Simulation summary

compound; symmetry; system; method; magnetization M [μB/atom]; expt.
B19 TiAu; Pmma; +1.5% uniaxial strain along [010]; MS2; 0.6; -
cubic double perovskite lead cobalt tungstate; -; -; LDA; 0.3; -
Ca3CoNb2O9; P-3m1; -; r²SCAN; 0.2; -
Sr3NbFe2S9; P-3m1; -; GGA-PBEsol; 0.4; -
Fe₂Ni₇; P6̄2m; +1.2% (101̄0) biaxial strain; GGA-PBEsol; 1.1; -
RuF₂I₂; Cmmm; -; LDA; 0.0; -
vanadium tribromide; C2/m; lattice fixed to that of VCl₃; HSE06+D3(BJ); 0.5; -
CoNi4Cu3; P2/m; +1% biaxial strain in the (001) plane; r²SCAN; 0.5; -
CaVO₂H; P4/mmm; -; GGA-PBEsol; 0.0; -
UAsTe; P4/nmm; -; r²SCAN; 0.9; UAsTe (I4/mmm): saturation moment per atom = 0.43 μB (magnetization)
AgCo4Ni3; P3m1; -; GGA-PBEsol; 1.0; -
RhPtNiGa; F4̄3m; +1.5% (110) biaxial strain; r²SCAN; 0.3; -
Fe3B; I-42m; +3% biaxial strain in the (001) plane; HSE; 2.0; -
MnAu₂Al; Pmmm; lattice fixed to that of MnAu₂Ga; HISS; 0.0; unstrained MnAu2Al (L21, Fm-3m): saturation moment per atom = 1.05 μB (spontaneous magnetisation at 4.2 or 5 K)
Gd2Ni8GaGe; Immm; -; r²SCAN; 1.2; -
HfZrMoTiO₈; P222; +1.6% uniaxial deformation along [010], cell otherwise fixed; HSE; 0.2; -
RuCo₂NiAl₄; P4/mmm; -; HSE; 0.2; -
Ce2PdIn8; P4/mmm; -3% uniaxial strain along [100]; GGA-PBEsol; 0.1; -
CoIn2GeO6; R3; -; GGA-PBEsol; 0.3; -
Ti3Cu4; I4/mmm; +2.4% biaxial strain in the (001) plane, other dimensions held; LDA; 0.0; -
Bi₂FeAlO₆; P4/mmm; -; GGA-PBEsol; 0.1; -
MnPt3Se8; C2/m; -; r²SCAN+rVV10; 0.3; -
Na₂ScCrO₄; P2/m; -; SCAN+rVV10; 0.4; -
MgCo₂; Fd3̄m; -; SCAN+rVV10; 1.1; -